crystal & symmetry & system & method & remark & computed VBM–CBM gap [eV] & lab value \\
\hline
tetragonal Ce$_{2}$FeO$_{4}$ & I4/mmm, tetragonal & - & PBEsol+SOC & - & 0.00 & - \\
orthorhombic ordered SnS$_{0.75}$Te$_{0.25}$ & Amm2, orthorhombic & - & HSEsol & - & 0.00 & - \\
rhombohedral Mg$_{2}$LuBiO$_{6}$ & R3, rhombohedral & - & HSE06 & - & 3.49 & - \\
CO2-III & Cmce & - & RS-DDH & - & 11.63 & - \\
hexagonal BaTiSe$_{3}$ & - & +2% strain applied along the [0001] axis & LDA & - & 0.00 & unstrained BaTiSe3 (P63/mmc): band gap 0.2 eV (polarised FTIR transmission) \\
orthorhombic RuCo$_{2}$NiRh$_{2}$Al$_{6}$ & Pmm2, orthorhombic & - & HSEsol & - & 0.00 & - \\
Sc5Co4Ga & P4/mmm & - & TASK & - & 0.00 & - \\
monoclinic Cs$_{4}$IrS$_{4}$ & C2/m, monoclinic & - & PBEsol+SOC & not the ground state & 0.00 & - \\
chalcopyrite CdSnP$_{2}$ & I$\bar{4}$2d, tetragonal & [110]–[001] shear strain: +1.8% & B3LYP & - & 1.39 & unstrained CdSnP2 (I-42d): band gap 1.17 eV \\
triclinic HfZr$_{2}$S$_{5}$Te & P1, triclinic & - & LC-ωPBE & - & 5.90 & - \\
TaV3Pd4 & Pmm2 & - & MS0 & - & 0.00 & - \\
orthorhombic In$_{2}$B$_{3}$N$_{4}$As & Imm2, orthorhombic & - & HSE06+D3(BJ) & - & 0.00 & - \\
orthorhombic HfTe$_{5}$ & Cmcm, orthorhombic & -4.5% strain applied along the [100] axis & LDA & - & 0.00 & unstrained HfTe5 (Cmcm): band gap 0.01 eV (single crystal, 4.2 K, magneto-infrared Landau level spectroscopy) \\
Mg2Y3Al & P-3m1 & - & HSE06 & - & 0.00 & - \\
trigonal PbCd$_{5}$S$_{4}$Se$_{2}$ & P3m1, trigonal & - & PBE0 & - & 2.28 & - \\
monoclinic HfWO$_{5}$ & C2/m, monoclinic & - & HSE06@PBE & - & 3.77 & - \\
K2SnHfSe4 & Cmmm & P2/m order with 62% unlike pairs & LDA & - & 0.37 & - \\
rhombohedral CdZn$_{3}$S$_{2}$Te$_{2}$ & R3m, rhombohedral & - & HSE06 & - & 0.72 & - \\
NbAu & P4/mmm & - & rSCAN & - & 0.00 & - \\
NpSn3 & P4/mmm & +1.5% biaxial strain in the (100) plane & HSE06 & - & 0.00 & unstrained NpSn3 (phase not stated): band gap 0 eV (metallic, no gap) \\
monoclinic C$_{6}$H$_{9}$BrN$_{2}$Se$_{2}$ & C2/c, monoclinic & - & HSE06+D3 & - & 3.34 & - \\
monoclinic BiAs$_{3}$Se$_{6}$ & P2$_{1}$/m, monoclinic & (001) in-plane biaxial strain of +0.75% & HSE06 & - & 0.97 & - \\
rhombohedral YAlCO & R$\bar{3}$m, rhombohedral & uniaxially strained by -2.4% along [11$\bar{2}$0], zero transverse strain & HSE06 & - & 1.13 & - \\
hexagonal Fe$_{3}$SnTe$_{2}$ & P6$_{3}$/mmc, hexagonal & - & LDA & - & 0.00 & - \\